ordered Ga0.5Al0.375In0.125As0.75P0.25 (Cm) by DFT (r2SCAN) => E_form -0.5 eV/atom
ordered TiPtSe3.5Te0.5 (P3m1), in the Zr2Pt2Se7Te lattice by r²SCAN+rVV10 => calculated band gap 0.0 eV
Li3AsS3Te (R3m) by DFT (PBEsol) => calculated band gap 1.4 eV
Fe2MnNi (Fm-3m) by hybrid DFT (HSE06) (remark: without LO-TO splitting) => highest optical phonon frequency at Γ 218 cm-1
YTiCu6 (Pmm2) by DFT (PBEsol) => near-Fermi-level density of states (DOS, window half-width ≈ 0.2 eV) 0.625 states/eV per atom, Voigt–Reuss–Hill shear modulus 39.20 GPa, Young's modulus (Voigt–Reuss–Hill average) 105.9 GPa, Voigt-Reuss-Hill Poisson ratio ν_VRH 0.351, speed of sound (longitudinal, polycrystalline) 4.720 km s⁻¹, isotropic aggregate V_S 2.262 km s⁻¹
V5Se4 (I4/m), at 12 GPa by DFT (r2SCAN) => mean atomic volume 15 Å3/atom
RhCu4Al5 (C2/m), +4.5% biaxial strain in the (010) plane by optB86b-vdW => near-Fermi-level density of states (DOS, window half-width ≈ 0.2 eV) 0.296 states/eV per atom
Mg4Au3Sn (R-3m) by WC => near-Fermi-level density of states (DOS, window half-width ≈ 0.2 eV) 0.305 states/eV per atom
BaSrCuP2 (Cmc21) by PET-OMAD-S (machine-learned potential) => mean atomic volume 26 Å3/atom
α-copper indium diselenide, shear strain of +1.8% between the [001] and [100] directions by hybrid DFT (HSE06) => calculated band gap 0.7 eV [measured: unstrained CuInSe2 (chalcopyrite, I-42d): band gap = 1.01 eV (quoted experimental gap-composition relation)]
Ca3Ga4Al2 (C2/m) by DFT (PBEsol) => calculated band gap 0.0 eV
C7H5N3S6 (P-1) by TASK (remark: doubtful) => effective mass of electrons 2.17 m_0
In2AlSb3 (Cmmm) by hybrid DFT (HSE06) (remark: doubtful: the cells may differ in a second way, such as a distortion that only some of them made, so their differences needn't come from the stated change) => near-Fermi-level density of states (DOS, window half-width ≈ 0.4 eV) 0.446 states/eV per atom
Ir3Ni3Ge2Si2 (Cm) by HSEsol => near-Fermi-level density of states (DOS, window half-width ≈ 0.2 eV) 0.400 states/eV per atom
PrMo2Si2C (P4/mmm), (001) plane strained biaxially by -2.25% by DFT (r2SCAN) => cell length a 4.129 Å, c 5.522 Å, ρ 7.073 g/cm³, mean nearest-neighbour distance 2.297 Å, distance from molybdenum to the closest atom in its first coordination shell 2.065 Å, first-shell Mo bond distance (max.) 2.065 Å [measured: unstrained PrMo2Si2C (tetragonal CeCr2Si2C-type, P4/mmm): a = 4.214, c = 5.409 Å]
Ti2CdI4 (C2/m), (001) plane strained biaxially by -0.8% by DFT (PBEsol) => calculated band gap 0.0 eV